Computed values

ordered GaSb0.25As0.5P0.25 (P-42m) by PBE -> energy of formation -0.28 eV/atom
Nb4SiTe4 (Pbam), 2D sheet, 1-layer-thick film by PBE+D3(BJ) -> mean distance to the nearest neighbour 2.680 Å, height between the outermost atoms 7.523 Å, lattice constant a 4.812 Å, lattice constant b 10.14 Å
Mg2O6SiTi (R3) by PBEsol -> lattice constant a 4.922 Å, lattice constant c 13.56 Å
ordered AlSe0.5S0.5, cadmium-on-aluminum substitution (Cd_Al) (next to 1 Al and 3 S) in a sheet, doped with 12.5% cadmium by PBEsol -> height between the outermost atoms 4.816 Å, mean distance from the doped site to its 4 nearest neighbours 2.549 Å, change in area per atom 4.124 %
NiAs-type AsTi(11-20) slab, film 5.4 angstroms in thickness by PBEsol -> surface energy 1.71 J/m2
HfSeTe (P3m1), 2D sheet, N = 3 layers by optB88-vdW (remark: doubtful) -> work function 5.02 eV
GePd3Pt3Si2 (P31m), neutral missing silicon atom (v_Si), 27-site supercell by PBE -> mean outward shift of the defect site's first shell of neighbours -0.056 Å, largest shift of a host atom 0.154 Å
B2InSb3 (Imm2) by PET-OMAD-S (machine-learned potential) -> energy of formation 0.35 eV/atom
Co4NiPt2(100) slab (C2/m), film 4.2 angstroms in thickness by PBEsol -> mean distance to the nearest neighbour 2.374 Å, distance between the film's outermost nuclei 3.203 Å, shortest distance between two atoms 2.308 Å
CrMoN2 (P-3m1) by PBE -> volume 9.1 Å³/atom
HfSe2, titanium-on-hafnium substitution (Ti_Hf) in a sheet, 1/12 substitution by PBE (remark: doubtful: it includes the strain energy of another functional's geometry) -> substitution energy 0.82 eV
AgCrTe2 (R3m), neutral missing tellurium atom (v_Te) (4-fold site), 28-site supercell by PBE -> calculated gap between filled and empty levels 0.000 eV
body-centered cubic Nb(110) slab, film 18.5 angstroms in thickness by PBE -> work function 4.51 eV; vs measured: work function = 4.63 eV ((110) face)
Nb3O6Sr (R3m) by r2SCAN -> volume 12.0 Å³/atom
CoFeNi(11-20) slab (P3m1), film 4.0 angstroms in thickness by EAM (force field) -> surface energy 1.76 J/m2
MnFePdSi (F-43m), (110) surface, 8.2 Å film by RPBE -> net moment 1.24 μB/atom
D022 Al3Ta, zinc-on-aluminum substitution (Zn_Al) (site 1 of 2), doped with 6.67% zinc by LDA -> density of states within about 0.4 eV of the Fermi level 0.212 states/eV per atom
CCrN2Nb2(010) slab (Imm2), film 8.6 angstroms in thickness by LDA -> calculated band gap 0.00 eV
AsB (P-6m2), germanium-on-arsenic substitution (Ge_As) (site 1 of 2), doped with 25% germanium by rev-vdW-DF2 -> lattice constant a 3.429 Å, lattice constant c 6.278 Å, mean distance from the doped site to its 3 nearest neighbours 1.980 Å, change in volume per atom -12.81 %
ZrSSe (C2/m), sheet, 2 layers by PBE+D3(BJ) -> ionization energy 5.74 eV
LaSbSc(100) slab (I4/mmm), film 9.0 angstroms in thickness by MACE-MPA-0 (machine-learned potential) -> surface energy 0.83 J/m2
B27 SiTi(100) slab, film 6.5 angstroms in thickness by PBEsol -> density of states within about 0.2 eV of the Fermi level 0.589 states/eV per atom
CoNi2Al3 (P-3m1), Au substituting for Ni, 25% Au by PBEsol -> lattice constant a 4.087 Å, lattice constant c 5.109 Å, mean distance from the doped site to its 8 nearest neighbours 2.607 Å, change in volume per atom 6.260 %
Al3As3In3P2Sb(10-10) slab (P31m), film 6.2 angstroms in thickness by PBE -> calculated smallest direct gap 1.206 eV
V2N3 (P-3m1), Ni substituting for V, 1 in 14 by PBEsol -> lattice constant a 2.779 Å, lattice constant c 6.206 Å, mean distance from the doped site to its 6 nearest neighbours 2.097 Å, change in volume per atom 0.074 %
NbS4Sn (P2/m) by PBE+D3(BJ) -> energy of formation -0.75 eV/atom
Zr2TiN3 (Immm), (001) surface, 4.7 Å film by PBEsol -> mean distance to the nearest neighbour 2.144 Å, distance between the film's outermost nuclei 2.928 Å, shortest distance between two atoms 2.140 Å
ordered Mg0.5Zn0.5O (R-3m) by HSE06 -> calculated widest gap near the Fermi level 4.416 eV, calculated gap between filled and empty levels 4.416 eV; vs measured: Mg0.5Zn0.5O (alloy): band gap = 4.5 eV (film, metastable solid solution)
Al2LaO6Y (P4/mmm) by PBE -> volume 10.7 Å³/atom
CoNi3Si8 (C2/m), neutral Ni vacancy (site 1 of 2), 36-atom cell, from the pure elements by r2SCAN -> defect formation energy 2.81 eV
ordered In0.5Al0.5N (R3m) by PBEsol -> lattice constant a 3.298 Å, lattice constant c 16.37 Å, density 5.485 g/cm³, mean distance to the nearest neighbour 1.951 Å, shortest distance between two atoms 1.862 Å
AsIn4N3 (P-43m), neutral missing indium atom (v_In), 32-site supercell by PBEsol -> mean outward shift of the defect site's first shell of neighbours -0.759 Å, largest shift of a host atom 2.174 Å